1. HfZnO3 (R3c, rhombohedral): DFT (PBE) electron band mass 0.39 m_e
2. ordered In0.75Ga0.25P0.75Sb0.25 (Pm, monoclinic), -0.5% uniaxial strain along [010]: PET-MAD-S 1.6 (machine-learned potential) atomic volume 26.4 Å³/atom
3. 8H-SiC (P63mc, hexagonal), +1% uniaxial strain along [1-100]: HSE06@PBE computed electronic band gap 2.62 eV; vs measured: unstrained SiC (8H, P63mc): band gap = 2.86 eV (indirect, exciton gap)
4. MnHg3 (P4/mmm): PET-OMat-S (machine-learned potential) elastic constant C11 51.41 GPa, elastic constant C12 54.12 GPa, elastic constant C13 54.18 GPa, elastic constant C33 51.44 GPa, elastic constant C44 12.77 GPa, highest Gamma-point phonon wavenumber of the calculated cell 95.08 cm^-1
5. CoRuSi4 (P4/mmm, tetragonal): r2SCAN meta-GGA atomic volume 13.6 Å³/atom
6. Ba2SnPbO6 (Fm-3m), -1% biaxial strain in the (001) plane: DFT (PBE) computed electronic band gap 0.00 eV
7. LaAuAl3 (I4mm), at 6 GPa: DFT (PBEsol) (remark: without LO-TO splitting) highest phonon wavenumber at q = 0 (without LO–TO splitting) 382 cm^-1
8. NbRe (Cmmm): BLYP lowest zone-center optical phonon frequency (negative if imaginary) 126.6 cm^-1
9. GaAsP2, freestanding sheet, -0.75% uniaxial strain along a shortest lattice vector: DFT (PBE) in-plane lateral strain 0.170 %
10. LaRbS2 (R-3m, rhombohedral), +2.4% biaxial strain in the (10-10) plane: DFT (PBEsol) atomic volume 30.7 Å³/atom; vs measured: unstrained LaRbS2 (R-3m): volume = 30.54 Å³/atom (293 K, diffraction)
11. Ce2BeAs2Te (P-6m2, hexagonal), at 4.5 GPa: CHGNet 0.3.0 (machine-learned potential) (remark: doubtful: it relaxed to a cell whose proportions differ from the given one's by over 8%) atomic volume 27.7 Å³/atom
12. MoSTe (F-43m): DFT (PBEsol) electronic density of states near the Fermi level (within about 0.4 eV) 0.654 states/eV per atom
13. Pt3Ni5Si4 (P3m1), +1.5% biaxial strain in the (10-10) plane: DFT (PBEsol) c-axis lattice parameter 11.33 Å, ρ 11.00 g cm⁻³, average nearest-neighbor distance 2.326 Å, minimum first-shell distance around Si 2.242 Å, maximum first-shell bond length around silicon 3.033 Å, lattice strain Δd/d0 of the (10-10) planes -1.511 %
14. AlGa4InN6 (P3m1, trigonal), -3% uniaxial strain along [0001]: GFN1-xTB (tight binding) energy difference ΔE with respect to the unstrained lattice 6.378 meV atom⁻¹, longitudinal stress in uniaxial tension (+) or compression (−) -5.032 GPa
15. cubic ZrBaO3, +0.8% biaxial strain in the (110) plane: PW91 energy difference ΔE with respect to the unstrained lattice 1.678 meV atom⁻¹, direction-averaged in-plane stress σip (positive for tension) 2.333 GPa
16. WSTe (P3m1): PBE+D3(BJ) E_f -0.44 eV atom⁻¹
17. ordered Na0.25Rb0.75H (Pmmm, orthorhombic): DFT-LDA atomic volume 21.8 Å³/atom
18. Al2CuCo (P4/mmm, tetragonal): r2SCAN meta-GGA net magnetization 0.14 Bohr magnetons per atom
19. AlCo3Nd2Gd (Cmcm, orthorhombic): PBE+U E_f -0.22 eV atom⁻¹
20. SiO2 (P6222), -1% biaxial strain in the (11-20) plane: Vashishta (force field) atomic volume 13.2 Å³/atom; vs measured: unstrained SiO2 (P6222): volume = 13.23 Å³/atom (diffraction)
21. GeSe, freestanding sheet, +1.5% biaxial strain in its plane: HSE06 hybrid DFT EA 3.24 eV
22. Ni3Co3FeMn (R-3m, rhombohedral), -0.8% biaxial strain in the (0001) plane: DFT (PBE) computed electronic band gap 0.00 eV
23. InLiTe2 (R3m, rhombohedral): MACE-MPA-0 (machine-learned potential) GH 9.81 GPa, Young's modulus E in the Hill approximation 25.69 GPa, elastic constant C11 43.60 GPa, elastic constant C12 22.10 GPa, elastic constant C13 11.09 GPa, elastic constant C33 32.50 GPa
24. In3Ni2 (P-3m1, trigonal), -2% biaxial strain in the (0001) plane: PET-OMat-S (machine-learned potential) (remark: without LO-TO splitting) highest phonon wavenumber at q = 0 (without LO–TO splitting) 205 cm^-1
25. ordered MgSe0.25Te0.75 (P-4m2, tetragonal): MS2 electron band mass 0.25 m_e
26. beta-tin Ge (I41/amd): PET-MAD-S 1.6 (machine-learned potential) (remark: without LO-TO splitting) highest phonon wavenumber at q = 0 (without LO–TO splitting) 151 cm^-1; vs measured: Ge (Fd-3m): highest zone-centre phonon = 300 cm⁻¹ (at room temperature, by Raman spectroscopy, on intrinsic Ge)
27. L12 Fe3Pt (Pm-3m), -1% biaxial strain in the (001) plane: DFT (PBEsol) net magnetization 2.09 Bohr magnetons per atom; vs measured: unstrained Fe3Pt (Cu3Au (L1_2) type, ordered, Pm-3m): saturation moment per atom = 2.2 μB (extrapolated to 0 K, magnetization)
28. ordered In0.25Ga0.75Se (P3m1, trigonal), -2% biaxial strain in the (0001) plane: r2SCAN+rVV10 atomic volume 25.0 Å³/atom
29. MoReS3Se, sheet, +0.5% biaxial strain in its plane: DFT (PBE) (remark: doubtful) workfunction 4.16 eV
30. ordered Ta0.75Nb0.25 (Fm-3m, cubic): DFT (PBEsol) ρ 14.96 g cm⁻³, average nearest-neighbor distance 2.841 Å, unit-cell edge length a 6.560 Å, ⟨dNN⟩ (Ta site, 8-fold coordination) 2.841 Å
31. GeSi2C3 (P3m1, trigonal): r2SCAN+D3(BJ) computed direct gap Eg,dir 3.510 eV
32. CoBC (P-6m2, hexagonal), at 6 GPa: WC net magnetization 0.52 Bohr magnetons per atom